Simulation summary

[r2SCAN+rVV10] Sc7P3 (P63mc): V/N = 20 Å^3/atom
[r2SCAN+rVV10] YInSe₂ (R-3m): V/N = 28 Å^3/atom
[DFT (r2SCAN)] HfTaRe₂ (Fm-3m): V/N = 17 Å^3/atom
[DFT (r2SCAN)] LiAg₆F₁₂ (R-3): V/N = 14 Å^3/atom
[DFT (r2SCAN)] TlUO₂(HSeO₃)(SeO₃) (P2₁/c): V/N = 17 Å^3/atom
[DFT (r2SCAN)] Pr₂Ir₃Al₉ (Cmcm): V/N = 17 Å^3/atom
[DFT (r2SCAN)] ZrTaB₄ (P6/mmm): V/N = 10 Å^3/atom
[hybrid DFT (HSE06)] Ag₂W₂O₇ (P-1): V/N = 15 Å^3/atom; vs measured: volume = 13.88 Å³/atom (diffraction)
[HSEsol] AgGaTe₂ (I-42d): V/N = 30 Å^3/atom; vs measured: volume = 29.51 Å³/atom (diffraction)
[r2SCAN+U] columbite-type NiV₂O₆ (Pbcn): V/N = 10 Å^3/atom; vs measured: NiV2O6 (P-1): volume = 10.88 Å³/atom (diffraction)
[r2SCAN+U] Cu2Mg(PO4)2 (P-1): V/N = 11 Å^3/atom
[DFT (r2SCAN)] Cu₂CdGeSe₂S₂ (Pmn2₁): V/N = 21 Å^3/atom
[r2SCAN+rVV10] Cd₂ZnTe₃ (Cc): V/N = 32 Å^3/atom
[DFT (r2SCAN)] Sr₃CaHf₄O₁₂ (Pm): V/N = 13 Å^3/atom
[r2SCAN+rVV10] Pt2GaSb (P-6m2): V/N = 19 Å^3/atom
[r2SCAN+rVV10] SrLa₄Te₅ (I4/m): V/N = 34 Å^3/atom
[DFT (r2SCAN)] MgGeP₂ (I-42d): V/N = 22 Å^3/atom
[DFT (r2SCAN)] ordered Zr₀.₅Ti₀.₅As (P6₃mc): V/N = 19 Å^3/atom
[r2SCAN+rVV10] KTa₂Te₄ (C2/m): V/N = 29 Å^3/atom
[DFT (r2SCAN)] Mg3Rh4B2 (P2/m): V/N = 13 Å^3/atom
[hybrid DFT (HSE06)] Na₄SnGe₂S₆ (C2): V/N = 24 Å^3/atom
[hybrid DFT (HSE06)] Li₄TiO₄ (Cmcm): V/N = 10 Å^3/atom
[DFT (r2SCAN)] Hf₃GaO (Cmcm): V/N = 16 Å^3/atom
[DFT (r2SCAN)] Sc₂InO (Cmcm): V/N = 18 Å^3/atom
[DFT (r2SCAN)] LuPdIn (P-62m): V/N = 21 Å^3/atom
[r2SCAN+U+rVV10] MoOBr₃ (P2₁/c): V/N = 25 Å^3/atom
[r2SCAN+D4] Ta₂Mo₂O₁₁ (R-3m): V/N = 15 Å^3/atom
[r2SCAN+rVV10] SiSe (P2₁/c): V/N = 24 Å^3/atom
[DFT (r2SCAN)] C14 Laves phase TmRu₂: V/N = 17 Å^3/atom
[r2SCAN+rVV10] CdInSbSe (R3m): V/N = 32 Å^3/atom
[r2SCAN+rVV10] ordered Mg₀.₂Zn₀.₈Se (P3m1): V/N = 23 Å^3/atom
[DFT (r2SCAN)] Cs₂In₆Ge₃Te₁₄ (P-3m1): V/N = 39 Å^3/atom; vs measured: volume = 37.08 Å³/atom (293 K, diffraction)